Simulation summary

beta-U₃O₈; HSE06 hybrid DFT (remark: doubtful); calculated widest band gap in the vicinity of the Fermi level: 2.224 eV; vs observed: U3O8 (Amm2): band gap = 1.89 eV (film, UV-vis spectroscopy)
LaCo₂(112̄0) slab (space group P6/mmm, #191), 3.9 Å film; GGA-PBEsol; average DOS within approximately ±0.2 eV of the Fermi level: 1.622 states/eV per atom; spin polarisation of the electronic states near the Fermi level: -64.46 %; largest local magnetic moment (spin contribution): 1.300 μ_B
Hf₂Co₂Au(100) slab (space group P4/mbm, #127), 3.5 Å film; DFT-LDA; electron work function: 3.8 eV
Cs₂SnZn₂Te₄ (space group C2/m, #12); PET-MAD-S 1.6 (machine-learned potential) (remark: without LO-TO splitting); highest phonon wavenumber at q = 0 (without LO–TO splitting): 191 cm^-1
ordered Ta₀.₅Nb₀.₅P (space group Pc, #7), neutral phosphorus vacancy (next to 1 Nb and 5 Ta), 32-atom cell, from the pure elements; MACE-MPA-0 (machine-learned potential); formation enthalpy: 3.4 eV
Cs₃IrO₄ (space group I4/mmm, #139), nitrogen incorporated on the oxygen sublattice, 1 in 16; r2SCAN meta-GGA; lattice parameter a: 6.840 Å; cell length c: 7.857 Å; mean nearest-neighbor distance dNN of the dopant site: 1.715 Å; change in average atomic volume: 0.425 %
MnCrF5 (space group C2/c), Cd substituting for Cr, 25% Cd; GGA-PBEsol; calculated widest band gap in the vicinity of the Fermi level: 0.856 eV; calculated HOMO-LUMO gap: 0.000 eV
Th₂N₂Se(112̄0) slab (space group P3̄m1, #164), 6.0 Å film; r2SCAN+SOC; CBM depth below vacuum: 2.3 eV
Na₂ZrTeO₆(112̄0) slab (space group R3̄, #148), 8.3 Å film; GGA-PBEsol; E_vac − E_VBM: 6.5 eV
Li2YLuF8 (space group I-4); PET-MAD-S 1.6+D3(BJ) (machine-learned potential); VRH shear modulus G: 35.09 GPa; polycrystalline Young's modulus (Hill): 92.99 GPa; highest Gamma-point phonon wavenumber of the calculated cell: 492.7 cm^-1; ΔE_mix vs. I41/a LiYF₄ and I41/a LiLuF₄: 0.560 meV atom⁻¹; Poisson's ratio (Hill): 0.325; polycrystalline longitudinal sound velocity: 5.123 km s⁻¹
Hf₂ZrIrN (space group Cmcm, #63); r2SCAN meta-GGA; lattice parameter a: 3.263 Å; cell length b: 11.48 Å; cell length c: 8.828 Å
LiCd₂GaSe₄ (space group I4̄2m, #121); r2SCAN meta-GGA; VRH shear modulus G: 16.96 GPa; polycrystalline Young's modulus (Hill): 45.15 GPa; elastic tensor component C11: 58.71 GPa; elastic tensor component C12: 34.58 GPa; elastic tensor component C13: 39.20 GPa; elastic tensor component C33: 57.83 GPa
ScTi₂Zn₆(101̄0) slab (space group P6/mmm, #191), 6.4 Å film; GGA-PBEsol; surface energy: 1.8 J m-2
Mo₄SSe₅Te₂ (space group P3m1, #156), neutral molybdenum vacancy (site 3 of 4), 36-atom cell, from the pure elements; MACE-MPA-0+D3(BJ) (machine-learned potential); formation enthalpy: 3.7 eV
YbAuSb (space group P63mc), (10-10) surface, 4.0 Å film; GGA-PBEsol; surface energy: 0.9 J m-2
In₂AlAsSb₂(100) slab (space group I4̄m2, #119), 4.4 Å film; HSE06 hybrid DFT; E_vac − E_VBM: 5.2 eV
Mg₅Zr₄ (space group I4/mmm, #139); r2SCAN meta-GGA; compression modulus: 61 GPa
InGa₂P₂As (space group Imm2, #44); PET-OMAD-S (machine-learned potential); cell volume per atom: 23 Å³/atom
MgCdHg₃S₅(112̄0) slab (space group R3m, #160), 6.2 Å film; HSEsol (remark: doubtful: it includes the strain energy of another functional's geometry); surface energy: 0.4 J m-2
IrAlO₄ (space group I4₁md, #109), neutral interstitial nitrogen atom, 48-atom cell, from the pure elements; r2SCAN+SOC (remark: doubtful: it includes the strain energy of another functional's geometry); formation enthalpy: 5.1 eV
ScZr₂Zn₆(101̄0) slab (space group P6/mmm, #191), 6.4 Å film; HSE06 hybrid DFT; average DOS within approximately ±0.2 eV of the Fermi level: 0.689 states/eV per atom
Ta₅Nb₃Ru (space group Imm2, #44); r2SCAN meta-GGA; average bond length from Nb to its 8 closest atoms: 2.833 Å
AuCu₅Zn₂ (space group Pbam, #55), neutral copper vacancy (site 2 of 3), 32-atom cell; rMS-RPBEl; average DOS within approximately ±0.4 eV of the Fermi level: 0.291 states/eV per atom
Zr₂Ni₂Si₃ (space group P2₁/m, #11), hafnium incorporated on the zirconium sublattice (9-fold site), 1 in 8; GGA-PBEsol; substitution energy: 0.4 eV
Hf₂VC₃(101̄0) slab (space group P3̄m1, #164), 5.5 Å film; r2SCAN meta-GGA; electron work function: 3.4 eV
ordered In₀.₇₅Al₀.₂₅As (space group Pm, #6), cadmium incorporated on the aluminum sublattice (site 1 of 2), 1 in 4; DFT-LDA (remark: doubtful: it includes the strain energy of another functional's geometry); substitution energy: 1.2 eV
LaOs₂B₂ (space group Fddd, #70), neutral interstitial xenon atom, 30-atom cell; SG4; average DOS within approximately ±0.4 eV of the Fermi level: 0.346 states/eV per atom
ordered Rb₀.₄Na₀.₆Br(010) slab (space group C2/m, #12), 4.5 Å film; HSE12s; calculated minimum direct energy gap: 5.267 eV
In₃Ga₂AlP₆ (space group Pm, #6), neutral phosphorus vacancy (site 1 of 6), 24-atom cell; GGA-PBEsol (remark: doubtful: the moment doesn't fit the electron count, so bands are partly filled on this k-mesh); net spin magnetic moment per cell: 0.556 μ_B; largest local magnetic moment (spin contribution): 0.063 μ_B
3R-NbSe2 (space group R3m), Bi substituting for Se (site 1 of 2), 1 in 32; BEEF-vdW (remark: doubtful: it includes the strain energy of another functional's geometry); substitution energy: 1.5 eV
RuZnO4 (space group P2/c), (001) surface, 10.0 Å film; PBEsol+DMFT; long-time d-shell moment in the paramagnet (maximum over sites): 0.846 μ_B; largest instantaneous d-shell magnetic moment: 1.815 μ_B
Ta₈Nb(110) slab (space group I4/mmm, #139), 13.9 Å film; GGA-PBEsol; electron work function: 4.8 eV